Computed values

DFT-r2SCAN run on Ba2NdTaO6 (C2/m, monoclinic) finished: mean atomic volume = 15.9 Å3/atom
DFT-r2SCAN run on Tm2CuAl (P4/mmm) finished: mean atomic volume = 20.9 Å3/atom
DFT-r2SCAN run on Ca3WO6 (R3) finished: mean atomic volume = 13.3 Å3/atom [lab value: Ca3WO6 (P21/c): volume = 12.91 Å³/atom (diffraction)]
r2SCAN+rVV10 run on Al2TeSe2 (I4_1md, tetragonal) finished: mean atomic volume = 28.2 Å3/atom
DFT-r2SCAN run on Sr3VO4(AsO4) (R3, rhombohedral) finished: mean atomic volume = 14.0 Å3/atom
DFT-r2SCAN run on CaAgAsS3 (P2_13, cubic) finished: mean atomic volume = 25.7 Å3/atom
HSEsol run on Mg31SiTe24S8 (Cmm2, orthorhombic) finished: mean atomic volume = 30.1 Å3/atom
r2SCAN+rVV10 run on RuPt2Sb2As2Te2 (Pbca) finished: mean atomic volume = 20.9 Å3/atom